First-principles data

crystal  symmetry  case  theory  result  measured
Mn6NP2  C2/m, no. 12  -  PBEsol  ΔHf -0.43 eV per atom  -
C2ScW  P63/mmc, no. 194  element: W  r2SCAN  mean W 4f7/2 core-level shift due to screening -0.12 eV  -
GdLuO3  R-3, no. 148  -  HSE06  calculated smallest direct gap 5.83 eV  -
BBe4  P4/nmm, no. 129  -  PBE  density 1.98 g/cm³; signed distance to the hull of all other phases (positive above) -17 meV per atom; energy of cohesion 4.25 eV per atom; DOS at the Fermi level 0.09 per eV per atom  density = 1.94 g/cm³ (tetragonal, theoretical density)
KSrNbTcO6  F-43m  -  HSE06  maximum atomic magnetic moment μ_max 1.64 μB; saturation magnetisation μ_0M_s 0.00 T; energy gain of the FM state over the most stable alternative spin configuration -104 meV per magnetic atom  -
GeP4Si2  I-4, no. 82  -  r2SCAN  bulk modulus K 67 GPa  -
Mn2CuBe6  P-3m1  -  PBEsol  density 4.89 g/cm³; DOS at the Fermi level 0.43 per eV per atom  -
Cu4La3O12Sr  Im-3, no. 204  -  r2SCAN  mean atomic volume 11.3 Å³ per atom  -
ScPd3Zn2  Cmmm  -  r2SCAN  mean atomic volume 15.0 Å³ per atom  -
BaCe2O6Yb  R3, no. 146  -  r2SCAN  maximum atomic magnetic moment μ_max 0.67 μB; saturation magnetisation μ_0M_s 0.00 T; magnitude of the spin polarization at the Fermi level 100 %; energy gain of the FM state over the most stable alternative spin configuration -2 meV per magnetic atom  -
AlCl8W  Cmcm, no. 63  -  r²SCAN+U+rVV10  density 3.13 g/cm³; signed distance to the hull of all other phases (positive above) 26 meV per atom  -
Br2NbS2  C2/m, no. 12  -  r²SCAN+rVV10  exfoliation energy (E_exf) 14.4 meV/Å^2  -
HgO2Sr  P63/mmc, no. 194  -  r2SCAN  density 6.58 g/cm³; energy of cohesion 3.84 eV per atom  -
Cl3CoTl  P63/mmc, no. 194  -  r²SCAN+U+rVV10  current spin polarization P (maximized over direction) 0.0 %; largest altermagnetic splitting between spin-up and spin-down bands 0.00 eV; mean altermagnetic spin-splitting energy ⟨ΔE⟩ 0.000 eV; energy of the lowest non-altermagnetic order relative to the lowest altermagnetic order -0.6 meV per magnetic atom  -
CuAu-type IrNb  -  -  r2SCAN  ΔHf -0.59 eV per atom  -
Cl6CuKRb2  P21/c, no. 14  -  r²SCAN+rVV10  mean atomic volume 28.2 Å³ per atom  -
LaPtSb  P63mc, no. 186  -  r²SCAN+rVV10  bulk modulus K 89 GPa  -
As2K2NaTl  Ibam, no. 72  -  HSEsol  calculated band gap Eg 0.89 eV  -
LiNaO6Ta2  I4/mmm, no. 139  -  r2SCAN  net magnetization 0.00 μ_B/atom  -
I13In3Li4  P-43m, no. 215  -  PBE  calculated smallest direct gap 1.78 eV  -
B2Co2ReW  Pmn21, no. 31  -  r2SCAN  bulk modulus K 365 GPa  -
EuLiOSe  P4/nmm, no. 129  -  the free ion's multiplets  μ_eff (free f ion, 300 K) 3.1 μB  -
bromargyrite (AgBr)  -  -  HSE06  mean atomic volume 24.8 Å³ per atom  volume = 24.07 Å³/atom (diffraction)
Hf2Lu2O7  P1, no. 1  -  HSE06  calculated smallest direct gap 5.52 eV; calculated band gap with SOC 5.51 eV; density 9.96 g/cm³; signed distance to the hull of all other phases (positive above) 34 meV per atom  Hf2Lu2O7 (defect-fluorite, Fm-3m): density = 9.95 g/cm³
Co2O5P  C2/c, no. 15  -  PBE0  net magnetization 0.00 μ_B/atom  -
KTiF4  P4/mmm  -  r²SCAN+rVV10  net magnetization 0.00 μ_B/atom  -
DyNi4P2  P42/mnm, no. 136  -  PBE  G 80 GPa; modulus of elasticity in tension 207 GPa  -
Cr2NbO8Ta  Imm2, no. 44  -  r2SCAN  calculated smallest direct gap 1.93 eV  -
OS8  Cm, no. 8  -  r²SCAN+D4  density 1.93 g/cm³; signed distance to the hull of all other phases (positive above) 81 meV per atom  OS8 (Pca21): density = 2.13 g/cm³
BeMnCl4  Pc  -  r²SCAN+U  maximum atomic magnetic moment μ_max 4.37 μB; saturation magnetisation μ_0M_s 0.00 T; energy gain of the FM state over the most stable alternative spin configuration -1.1 meV per magnetic atom  -
BCLi  P63/mmc, no. 194  -  HSE06  ΔHf -0.41 eV per atom  -
K4TlI5  C2221  -  PBE  ΔHf -1.32 eV per atom  -